- anatase (titanium(IV) oxide): GGA-PBEsol elastic constant C33 194.5 GPa, elastic constant C44 46.00 GPa, νH 0.363, longitudinal wave speed cL in a polycrystal 8.316 km s⁻¹, aggregate shear-wave velocity VS 3.853 km s⁻¹, θD from the mean sound velocity 574.3 K; vs experiment: TiO2 (P42/mnm): longitudinal speed of sound = 9.26 km/s (Voigt-Reuss-Hill average of measured elastic constants); TiO2 (rutile, P42/mnm): Poisson's ratio = 0.27 (isotropic average), transverse speed of sound = 5.04 km/s (isotropic polycrystalline average), Debye temperature = 778 K (295 K, calorimetric, specific heat)
- MgSiN2 (magnesium silicon nitride) (R3m, #160): GGA-PBEsol elastic constant C33 353.8 GPa, elastic constant C44 55.76 GPa, νH 0.282, longitudinal wave speed cL in a polycrystal 9.334 km s⁻¹, aggregate shear-wave velocity VS 5.146 km s⁻¹, θD from the mean sound velocity 771.2 K; vs experiment: MgSiN2 (Pna21): Poisson's ratio = 0.237 (ceramic), longitudinal speed of sound = 10.33 km/s (polycrystal), transverse speed of sound = 5.99 km/s (polycrystal), Debye temperature = 900 K (polycrystal, from elastic constants)
- O6PbSn2Sr (P4/mmm, #123): GGA-PBE elastic constant C33 267.9 GPa, elastic constant C44 78.22 GPa, νH 0.257, longitudinal wave speed cL in a polycrystal 5.845 km s⁻¹, aggregate shear-wave velocity VS 3.345 km s⁻¹, θD from the mean sound velocity 459.8 K
- Ba2GaSbO6 (P4/mmm): r²SCAN elastic constant C33 195.3 GPa, elastic constant C44 112.0 GPa, νH 0.224, longitudinal wave speed cL in a polycrystal 6.306 km s⁻¹, aggregate shear-wave velocity VS 3.762 km s⁻¹, θD from the mean sound velocity 523.5 K
- BCuGaTe4 (I-4, #82): AM05 elastic constant C33 52.35 GPa, elastic constant C44 24.63 GPa
- scheelite-type zirconium orthogermanate: GGA-PBE elastic constant C33 276.9 GPa, elastic constant C44 65.69 GPa
- GeSi (R-3m, #166): GGA-PBE elastic constant C33 161.7 GPa, elastic constant C44 49.90 GPa, νH 0.199, Vickers hardness HV from an empirical formula 8.398 GPa, longitudinal wave speed cL in a polycrystal 6.229 km s⁻¹, aggregate shear-wave velocity VS 3.820 km s⁻¹
- Al2BiLaO6 (P4/mmm, #123): GGA-PBE elastic constant C33 320.1 GPa, elastic constant C44 141.6 GPa